Calculated properties

formula  space group  case  functional  remark  result  measured
rock-salt AgF  Fm-3m  -  PET-OMAD-S (machine-learned potential)  -  volume 15 Å³ per atom  volume 14.89 Å³/atom (diffraction)
Ti2LaCsS6  P-6m2  -  SevenNet-l3i5 (machine-learned potential)  -  formation energy -1.4 eV per atom  -
ordered SnSe1.25S0.75  Cm  biaxially strained by +2% in the (010) plane  HSE06@PBE  -  calculated band gap 1.0 eV  -
Pb2SiC2  R3m  -  PET-MAD-S 1.6 (machine-learned potential)  doubtful: it relaxed to a cell whose proportions differ from the given one's by over 8%  volume 21 Å³ per atom  -
Ti2ZrPb3O9  P4mm  -  PBE  -  electron effective mass 0.99 electron masses  -
OsK2Cl5Br  I4mm  -  HSE06  -  magnetic moment 0.2 μB per atom  -
ordered In0.5Sc0.25Al0.25N  Pm  -  PET-OMat-S (machine-learned potential)  without LO-TO splitting  highest zone-center phonon 631 cm⁻¹  -
rock-salt lithium iodide  -  at 1 GPa  PBE  -  calculated smallest direct gap 4.438 eV  LiI (Fm-3m) at ambient pressure: band gap 6.4 eV
NiPdGeSi  Pmn21  -  r2SCAN  -  density of states within about 0.2 eV of the Fermi level 0.292 states/eV per atom  -
Fe3CrCo2O8  R-3m  biaxially strained by -0.75% in the (0001) plane  MACE-MPA-0 (machine-learned potential)  -  energy relative to the unstrained cell 1.131 meV/atom; mean in-plane stress, positive in tension -2.139 GPa  -
FeNiB  Fmmm  +3% uniaxial strain along [001]  MACE-MPA-0 (machine-learned potential)  -  volume 9 Å³ per atom  -
Al2CuNi  P4/mmm  biaxially strained by -4.5% in the (110) plane  LDA  -  volume 11 Å³ per atom  -
chalcopyrite-type zinc germanium diphosphide  -  +0.5% strain applied along the [001] axis  PET-OMat-S (machine-learned potential)  -  volume 21 Å³ per atom  unstrained ZnGeP2 (I-42d): volume 20.05 Å³/atom (diffraction)
Co2Ca4O7  Cmce  -  PBE+U  -  lattice constant a 12.20 Å; lattice constant b 5.415 Å; lattice constant c 10.15 Å  -
NiFeGe2  Pmc21  -  PBE  -  magnetic moment 0.3 μB per atom  -
PbS2  P42/nmc  -  PBE+D3(BJ)  -  density 5.825 g/cm³; mean distance to the nearest neighbour 2.558 Å; lattice constant a 4.081 Å; mean distance from the Pb site to its 4 nearest neighbours 2.558 Å  -
TiNa4P2O9  Cmme  strained +4.5% in shear between [010] and [100]  PBEsol  -  energy relative to the unstrained cell 1.165 meV/atom; shear stress 0.885 GPa  -
boron monoarsenide  P63/mmc  +4.5% strain applied along the [11-20] axis  rev-vdW-DF2  -  energy relative to the unstrained cell 32.72 meV/atom; uniaxial stress, positive in tension 12.34 GPa  -
IrPt2Te6  C2/m  -  PET-OMAD-S (machine-learned potential)  -  bulk modulus 65 GPa  -
Ta3NaO8  Pmmn  +1.2% strain applied along the [010] axis  PBEsol  -  calculated smallest direct gap 3.137 eV  -
AlIn2P2Sb  I-4m2  -  HSE06  -  calculated smallest direct gap 1.012 eV  -
HfSi5N8  Pm  -  GFN1-xTB (tight binding)  -  volume 12 Å³ per atom  -
ordered NiGe0.25Si0.75  R3  -  LDA  -  formation energy -0.4 eV per atom  -
Sn3SiO8  P2/m  -  r2SCAN  -  calculated band gap 1.7 eV  -
TaScH2  Pmmm  biaxially strained by +1.5% in the (001) plane  LDA  -  density of states within about 0.2 eV of the Fermi level 0.425 states/eV per atom; mean Fermi velocity 3.410 10⁵ m/s  -
VTiHf2O8  P2  -  WC  doubtful: it includes the strain energy of another functional's geometry  formation energy -3.1 eV per atom  -
GaBNSb  Pmm2  -  rev-vdW-DF2  -  formation energy 0.2 eV per atom  -
CoFeB2  I-4m2  +2% strain applied along the [100] axis  LDA  -  density of states within about 0.2 eV of the Fermi level 0.607 states/eV per atom; spin polarisation near the Fermi level -44.73 %; largest spin moment on one atom 1.504 μB  -
zinc-blende aluminium arsenide  F-43m  -  PBE+D3(BJ)  -  mean electronic relative permittivity 9.324  electronic permittivity 8.16
Zn2HgSeTe2  P3m1  at 6 GPa  B3LYP  -  calculated smallest direct gap 0.975 eV  -
ordered ZnCl1.5Br0.5  P-6m2  -  PBEsol  doubtful  hole mass (harmonic mean over directions) 2.271 m_e  -
ordered AlTe0.25Se0.375S0.375  P3m1  -  PET-OMat-S+D3(BJ) (machine-learned potential)  -  lowest optical phonon at the zone centre (negative if imaginary) 15.59 cm⁻¹  -